Computed values

* ZrTiFe2Ir2Al2 [P-4m2], neutral Ir vacancy, 32-atom cell, from the pure elements: HSE06 (remark: doubtful: it includes the strain energy of another functional's geometry) E$_f$ 5.36 eV
* lithium niobate-type MgTiO$_3$, Sn-on-Ti substitution ($\mathrm{Sn_{Ti}}$), 1 in 8: HISS calculated widest DOS gap near the Fermi level E$_F$ 6.041 eV, calculated ε(lowest unoccupied) − ε(highest occupied) 6.041 eV; vs measured: undoped MgTiO3 (geikielite, R-3): band gap 3.7 eV
* Hf$_4$Zr$_2$CO$_2$ [C2/m]: SevenNet-0 (machine-learned potential) Hill-averaged shear modulus G$_H$ 38.61 GPa, Hill-averaged Young's modulus 107.1 GPa, highest phonon frequency at q = 0 for the cell used in the calculation 529.3 cm-1, excess enthalpy over a mechanical mixture of P$\bar{3}$1m Zr$_6$CO$_2$ and P$\bar{3}$1m Hf$_6$CO$_2$ -19.60 meV per atom, Poisson's ratio (Hill) 0.387, speed of sound (longitudinal, polycrystalline) 4.391 km/s
* TaRh$_3$ [R$\bar{3}$m]: r²SCAN+SOC atomic volume 14.4 Å³/atom; vs measured: TaRh3 (Pm-3m): volume 14.38 Å³/atom (diffraction)
* tetragonal zircon BiVO4 [I41/amd], (100) surface, 7.3 Å film: HSE06 electron affinity (EA) 3.75 eV
* MgZrPd$_2$ [Cmcm]: r²SCAN+SOC density of states N(E) averaged over approximately E$_F$ ± 0.4 eV 0.602 states/eV per atom
* MgC2 [P42/mnm], Ag substituting for Mg, 1 in 16: BLYP total spin moment per cell 1 Bohr magnetons, maximum atom-resolved spin moment 0.363 Bohr magnetons
* TaNb3Ni8Cu4 [Fmm2]: PET-OMat-S (machine-learned potential) aggregate shear-wave velocity V$_S$ 2.663 km/s, Debye temperature from elastic constants 381.8 K
* Co$_3$AgCu$_2$ [P3m1]: PBEsol elastic stiffness c13 102.5 GPa, elastic stiffness c33 305.6 GPa, elastic stiffness c44 59.98 GPa, maximum atom-resolved spin moment 1.716 Bohr magnetons, Poisson's ratio (Hill) 0.318, speed of sound (longitudinal, polycrystalline) 5.406 km/s
* MgScCo4B4 [P4/mmm], neutral Mg vacancy, 40-atom cell: HISS density of states N(E) averaged over approximately E$_F$ ± 0.4 eV 0.216 states/eV per atom
* BiAsSe$_3$, sheet: r²SCAN E$_{vac}$ − E$_{VBM}$ 5.90 eV
* Hf4RuRh3 [I4/mmm]: r²SCAN+SOC density of states N(E) averaged over approximately E$_F$ ± 0.4 eV 0.727 states/eV per atom
* PdNiCu$_2$ [R$\bar{3}$m]: PBEsol atomic volume 12.0 Å³/atom
* Co2Ni3Al5 [C2/m]: MS2 density of states N(E) averaged over approximately E$_F$ ± 0.4 eV 0.571 states/eV per atom
* CoCuO$_3$ [R$\bar{3}$]: PBEsol density of states N(E) averaged over approximately E$_F$ ± 0.2 eV 0.872 states/eV per atom, Hill-averaged shear modulus G$_H$ 59.54 GPa, Hill-averaged Young's modulus 163.9 GPa, elastic stiffness c11 358.9 GPa, elastic stiffness c12 187.9 GPa, elastic stiffness c13 161.3 GPa
* Ta3Si5C8 [Pm], B substituting for Si (site 3 of 5), 1 in 10: BEEF-vdW density of states N(E) averaged over approximately E$_F$ ± 0.4 eV 0.338 states/eV per atom
* SrCaN$_4$ [C2], Ba-on-Sr substitution ($\mathrm{Ba_{Sr}}$), 1 in 4: PET-OMat-S (machine-learned potential) energy of substitution 0.28 eV
* orthorhombic BaSi2 [Pnma], Ni substituting for Si (site 2 of 3), 1 in 16: HSE06 calculated widest DOS gap near the Fermi level E$_F$ 0.554 eV, calculated ε(lowest unoccupied) − ε(highest occupied) 0.000 eV; vs measured: undoped BaSi2 (orthorhombic, BaSi2 type, Pnma): band gap 1.3 eV (300 K, indirect; one of two listed values)
* VMn$_2$As [Fm$\bar{3}$m], Ge-on-As substitution ($\mathrm{Ge_{As}}$), 1 in 8: r²SCAN energy of substitution -0.31 eV
* Ba2PdGe, (11-20) film, about 9 Å thick (on the ordered crystal's own axes): PBEsol lattice constant a 7.752 Å, b 9.017 Å, average nearest-neighbour interatomic distance 2.846 Å, vertical distance between the top and bottom atoms 6.782 Å
* Hf$_3$Ge$_2$ [P4/mbm], W-on-Ge substitution ($\mathrm{W_{Ge}}$), 1 in 12: r²SCAN energy of substitution 3.29 eV
* Mg$_2$ZrRh [C2/m]: HSE06 density of states N(E) averaged over approximately E$_F$ ± 0.4 eV 0.422 states/eV per atom
* VMo2B2 [P4/mbm], (101) surface, 8.2 Å film: LDA (remark: doubtful: it includes the strain energy of another functional's geometry) surface energy 4.07 J/m^2
* Si2CGe [C2]: r²SCAN calculated minimum vertical band gap 0.329 eV